Relaxed structures from a DFT study of In on C's site in SiC (F-43m)

They can include metastable forms, forms that only their symmetry keeps from distorting, and reference structures, such as a clean host or a free molecule. Many lattices were held, and may come from another functional.

A supercell with the defect (31 C, 1 In and 32 Si atoms, charge +1, net moment 2 μB), relaxed in r2SCAN:
64
Lattice="0 8.7081 0 -8.7081 0 0 0 0 8.7081" pbc="T T T"
In -7.619 1.09 1.089
C -3.265 1.09 1.089
C -5.381 3.328 1.099
C -1.149 3.328 1.08
C -7.619 5.444 1.089
C -3.265 5.444 1.089
C -5.381 7.559 1.08
C -1.149 7.559 1.099
Si -4.338 2.182 2.182
Si -6.526 4.371 2.182
Si -2.209 4.388 2.186
Si -4.321 6.499 2.186
Si -0.004 6.517 2.182
Si -2.192 8.705 2.182
Si -0.245 2.424 2.423
Si -6.285 8.464 2.423
C -5.381 1.099 3.328
C -1.149 1.08 3.328
C -7.61 3.328 3.328
C -3.267 3.273 3.272
C -5.436 5.442 3.272
C -1.094 5.445 3.272
C -7.629 7.559 3.328
C -3.263 7.615 3.272
Si -6.526 2.182 4.37
Si -2.209 2.186 4.388
Si -4.351 4.357 4.357
Si -0.007 4.388 4.388
Si -6.523 6.499 4.388
Si -2.179 6.53 4.357
Si -4.321 8.701 4.388
Si -0.004 8.705 4.37
C -7.619 1.09 5.443
C -3.265 1.09 5.443
C -5.436 3.273 5.442
C -1.094 3.273 5.445
C -7.619 5.444 5.443
C -3.265 5.444 5.443
C -5.436 7.615 5.445
C -1.094 7.615 5.442
Si -4.321 2.186 6.499
Si -0.004 2.182 6.516
Si -6.523 4.388 6.499
Si -2.179 4.357 6.53
Si -4.351 6.53 6.53
Si -0.007 6.499 6.499
Si -6.526 8.705 6.516
Si -2.209 8.701 6.499
C -5.381 1.08 7.559
C -1.149 1.099 7.559
C -7.629 3.328 7.559
C -3.263 3.273 7.614
C -5.436 5.445 7.614
C -1.094 5.442 7.614
C -7.61 7.559 7.559
C -3.267 7.615 7.614
Si -6.285 2.424 8.463
Si -0.245 8.464 8.463
Si -2.192 2.182 8.705
Si -4.321 4.388 8.701
Si -0.004 4.371 8.705
Si -6.526 6.517 8.705
Si -2.209 6.499 8.701
Si -4.338 8.705 8.705

A supercell with the defect (107 C, 1 In and 108 Si atoms, charge +1, net moment 2 μB), relaxed in r2SCAN:
216
Lattice="0 13.0622 0 -13.0622 0 0 0 0 13.0622" pbc="T T T"
Si -2.203 2.178 0
Si -10.885 10.86 0
In -11.938 1.124 1.053
C -7.618 1.091 1.087
C -3.272 1.086 1.092
C -5.443 3.269 1.089
C -1.143 3.316 1.083
C -9.702 3.361 1.088
C -11.972 5.445 1.087
C -7.584 5.479 1.089
C -3.288 5.464 1.085
C -9.794 7.62 1.089
C -5.441 7.622 1.089
C -1.093 7.618 1.09
C -11.977 9.791 1.092
C -7.599 9.775 1.085
C -3.297 9.766 1.095
C -9.747 11.92 1.083
C -1.172 11.891 1.105
C -5.445 11.97 1.09
Si -6.529 -0.001 2.179
Si -8.688 2.19 2.171
Si -4.362 2.18 2.182
Si -10.873 4.375 2.171
Si -6.525 4.365 2.178
Si -2.223 4.399 2.186
Si -8.698 6.538 2.178
Si -4.366 6.541 2.181
Si -0.002 6.534 2.179
Si -10.883 8.701 2.182
Si -6.522 8.697 2.181
Si -2.188 8.697 2.182
Si -8.664 10.84 2.186
Si -4.366 10.875 2.182
Si -0.012 10.852 2.189
Si -2.211 13.051 2.189
Si -0.262 2.392 2.439
Si -10.671 12.801 2.439
C -9.747 1.095 3.32
C -5.445 1.088 3.27
C -1.172 1.073 3.349
C -11.968 3.316 3.32
C -7.614 3.271 3.27
C -3.277 3.271 3.275
C -9.792 5.449 3.27
C -5.443 5.447 3.271
C -1.096 5.451 3.273
C -11.975 7.618 3.27
C -7.616 7.62 3.271
C -3.272 7.617 3.272
C -9.792 9.786 3.275
C -5.446 9.791 3.272
C -1.1 9.783 3.277
C -11.99 11.891 3.349
C -7.612 11.967 3.273
C -3.28 11.963 3.277
Si -10.885 2.178 4.38
Si -6.526 2.182 4.36
Si -2.236 2.181 4.413
Si -8.705 4.358 4.356
Si -4.364 4.363 4.363
Si -0.009 4.399 4.4
Si -10.881 6.537 4.36
Si -6.531 6.532 4.358
Si -2.187 6.537 4.364
Si -8.7 8.699 4.363
Si -4.357 8.706 4.36
Si -0.005 8.697 4.365
Si -10.882 10.827 4.413
Si -6.525 10.876 4.364
Si -2.185 10.878 4.362
Si -8.664 13.054 4.4
Si -4.366 13.058 4.365
Si -0.012 13.051 4.388
C -11.977 1.086 5.449
C -9.794 3.269 5.448
C -5.443 3.27 5.447
C -7.618 5.445 5.443
C -3.27 5.445 5.447
C -9.793 7.619 5.447
C -5.444 7.619 5.446
C -1.095 7.617 5.449
C -7.618 9.793 5.447
C -3.271 9.792 5.448
C -5.446 11.968 5.449
C -7.599 1.093 5.465
C -3.297 1.083 5.474
C -1.098 3.271 5.454
C -11.97 5.464 5.465
C -11.98 9.766 5.474
C -9.792 11.965 5.454
C -1.1 11.963 5.457
Si -8.702 2.182 6.538
Si -4.367 2.181 6.544
Si -0.005 2.18 6.539
Si -10.881 4.361 6.538
Si -6.53 4.36 6.53
Si -2.186 4.363 6.541
Si -8.703 6.533 6.53
Si -4.357 6.534 6.534
Si -0.004 6.541 6.543
Si -10.882 8.696 6.544
Si -6.529 8.706 6.534
Si -2.183 8.706 6.534
Si -8.7 10.877 6.541
Si -4.357 10.88 6.534
Si -0.005 10.875 6.543
Si -10.883 13.058 6.539
Si -6.522 13.059 6.543
Si -2.188 13.058 6.543
C -9.794 1.089 7.62
C -5.441 1.089 7.618
C -1.093 1.088 7.622
C -11.974 3.269 7.62
C -7.613 3.272 7.616
C -3.27 3.27 7.62
C -5.442 5.446 7.619
C -1.094 5.447 7.62
C -9.791 5.45 7.616
C -11.974 7.622 7.618
C -7.617 7.621 7.619
C -3.269 7.619 7.621
C -9.793 9.793 7.62
C -5.444 9.794 7.621
C -1.095 9.791 7.623
C -11.975 11.97 7.622
C -7.616 11.969 7.62
C -3.272 11.968 7.623
Si -8.698 0 8.702
Si -0.002 -0.001 8.706
Si -10.879 2.184 8.704
Si -6.515 2.182 8.692
Si -2.183 2.182 8.703
Si -8.697 4.366 8.696
Si -4.353 4.36 8.707
Si -0.001 4.365 8.702
Si -10.881 6.548 8.692
Si -6.527 6.536 8.704
Si -2.181 6.532 8.708
Si -8.703 8.71 8.707
Si -4.357 8.706 8.706
Si -0.004 8.697 8.699
Si -10.881 10.88 8.703
Si -6.531 10.882 8.708
Si -2.187 10.876 8.702
Si -4.366 13.059 8.699
C -11.972 1.091 9.795
C -7.584 1.089 9.761
C -3.288 1.093 9.776
C -9.783 3.28 9.778
C -5.439 3.272 9.79
C -1.093 3.271 9.791
C -7.613 5.45 9.79
C -3.266 5.445 9.795
C -11.974 5.479 9.761
C -9.791 7.624 9.79
C -5.442 7.621 9.794
C -1.094 7.62 9.793
C -11.97 9.775 9.776
C -7.618 9.797 9.795
C -3.27 9.793 9.795
C -9.792 11.97 9.791
C -5.443 11.969 9.793
C -1.096 11.967 9.789
Si -8.648 2.189 10.825
Si -10.874 4.415 10.825
Si -0.009 10.84 10.841
Si -2.223 13.054 10.841
Si -10.873 0.007 10.865
Si -6.525 0 10.875
Si -13.056 2.19 10.865
Si -4.361 2.182 10.879
Si -6.519 4.366 10.874
Si -2.179 4.358 10.882
Si -8.697 6.544 10.874
Si -4.353 6.533 10.88
Si -0.001 6.538 10.875
Si -10.881 8.702 10.879
Si -6.53 8.71 10.88
Si -2.186 8.699 10.877
Si -8.705 10.884 10.882
Si -4.364 10.877 10.877
C -9.703 1.09 11.88
C -1.143 1.095 11.924
C -11.973 3.361 11.879
C -11.968 11.92 11.924
C -5.443 1.089 11.971
C -7.601 3.28 11.96
C -3.271 3.269 11.97
C -1.093 5.449 11.969
C -9.783 5.462 11.96
C -5.439 5.45 11.968
C -11.974 7.62 11.971
C -7.613 7.624 11.968
C -3.27 7.619 11.97
C -9.794 9.791 11.97
C -5.444 9.793 11.97
C -1.098 9.786 11.969
C -7.614 11.97 11.969
C -3.277 11.965 11.969
Si -10.625 2.438 12.802
Si -0.262 12.801 12.848
Si -8.688 0.007 13.05
Si -13.056 4.375 13.05
Si -6.527 2.184 13.055
Si -8.648 4.415 13.051
Si -4.361 4.361 13.058
Si -10.879 6.536 13.055
Si -6.515 6.548 13.058
Si -2.183 6.537 13.058
Si -8.702 8.702 13.058
Si -4.367 8.696 13.059
Si -0.005 8.701 13.06
Si -2.236 10.827 13.059
Si -6.526 10.88 13.058
Si -4.362 13.058 13.06

A supercell with the defect (31 C, 1 In and 32 Si atoms, charge +1, net moment 2 μB), relaxed in HSE06 with r2SCAN's correction to the forces for the k-mesh:
64
Lattice="0 8.6873 0 -8.6873 0 0 0 0 8.6873" pbc="T T T"
In -7.601 1.09 1.085
C -3.26 1.086 1.088
C -5.37 3.32 1.098
C -1.149 3.318 1.078
C -7.604 5.43 1.088
C -3.26 5.43 1.088
C -5.372 7.541 1.078
C -1.15 7.54 1.098
Si -4.329 2.177 2.176
Si -6.512 4.36 2.176
Si -2.206 4.379 2.18
Si -4.311 6.484 2.18
Si -0.004 6.502 2.176
Si -2.187 8.686 2.176
Si -0.251 2.422 2.422
Si -6.268 8.439 2.422
C -5.372 1.096 3.32
C -1.15 1.076 3.322
C -7.594 3.318 3.32
C -3.261 3.263 3.266
C -5.426 5.429 3.266
C -1.094 5.431 3.266
C -7.614 7.54 3.322
C -3.259 7.596 3.266
Si -4.342 4.348 4.346
Si -2.175 6.515 4.346
Si -6.513 2.177 4.359
Si -2.206 2.181 4.378
Si -0.008 4.379 4.377
Si -6.508 6.484 4.378
Si -4.311 8.682 4.377
Si -0.004 8.686 4.359
C -7.604 1.086 5.432
C -3.26 1.086 5.432
C -5.426 3.264 5.43
C -1.094 3.263 5.433
C -7.604 5.43 5.432
C -3.26 5.43 5.432
C -5.426 7.596 5.433
C -1.094 7.596 5.431
Si -4.31 2.182 6.482
Si -0.004 2.177 6.501
Si -2.174 4.348 6.513
Si -6.508 4.379 6.482
Si -4.342 6.515 6.513
Si -0.008 6.484 6.483
Si -6.512 8.686 6.501
Si -2.205 8.682 6.483
C -5.37 1.076 7.541
C -1.149 1.096 7.543
C -7.614 3.32 7.541
C -7.594 7.541 7.543
C -3.259 3.264 7.598
C -5.426 5.431 7.598
C -1.094 5.429 7.598
C -3.261 7.596 7.598
Si -6.265 2.425 8.436
Si -0.25 8.44 8.44
Si -2.187 2.177 8.684
Si -4.31 4.379 8.68
Si -0.004 4.36 8.684
Si -6.513 6.503 8.684
Si -2.206 6.484 8.68
Si -4.329 8.686 8.684

A supercell with the defect (31 C, 1 In and 32 Si atoms, charge +1, net moment 2 μB), relaxed in PBEsol with r2SCAN's correction to the forces for the k-mesh:
64
Lattice="0 8.7165 0 -8.7165 0 0 0 0 8.7165" pbc="T T T"
In -7.632 1.087 1.095
C -3.271 1.089 1.092
C -5.395 3.325 1.109
C -1.157 3.333 1.078
C -7.63 5.448 1.092
C -3.272 5.447 1.091
C -5.386 7.563 1.078
C -1.149 7.57 1.103
Si -4.343 2.184 2.186
Si -6.535 4.376 2.186
Si -2.213 4.394 2.189
Si -4.325 6.506 2.189
Si -0.004 6.527 2.183
Si -2.192 8.715 2.183
Si -0.253 2.444 2.432
Si -6.276 8.466 2.431
C -5.386 1.104 3.335
C -1.149 1.079 3.328
C -7.615 3.333 3.335
C -3.272 3.275 3.277
C -5.444 5.447 3.277
C -1.097 5.451 3.276
C -7.64 7.57 3.328
C -3.268 7.622 3.276
Si -6.534 2.185 4.374
Si -2.211 2.19 4.389
Si -4.357 4.362 4.362
Si -0.01 4.394 4.392
Si -6.529 6.509 4.389
Si -2.181 6.538 4.36
Si -4.325 8.709 4.392
Si -0.004 8.715 4.371
C -7.63 1.089 5.45
C -1.097 7.622 5.447
C -3.272 1.091 5.451
C -5.446 3.273 5.451
C -1.098 3.275 5.451
C -7.628 5.447 5.451
C -3.271 5.448 5.45
C -5.444 7.621 5.451
Si -4.329 2.189 6.508
Si -0.007 2.184 6.522
Si -6.53 4.39 6.507
Si -2.183 4.362 6.536
Si -4.357 6.536 6.536
Si -0.01 6.506 6.504
Si -6.535 8.712 6.522
Si -2.213 8.709 6.504
C -5.395 1.073 7.573
C -1.156 1.104 7.565
C -7.646 3.325 7.573
C -3.273 3.273 7.625
C -5.446 5.447 7.625
C -1.098 5.447 7.623
C -7.615 7.563 7.565
C -3.272 7.621 7.623
Si -6.278 2.442 8.456
Si -0.252 8.467 8.454
Si -2.195 2.185 8.713
Si -4.329 4.39 8.709
Si -0.007 4.376 8.714
Si -6.534 6.524 8.713
Si -2.21 6.509 8.708
Si -4.343 8.712 8.714
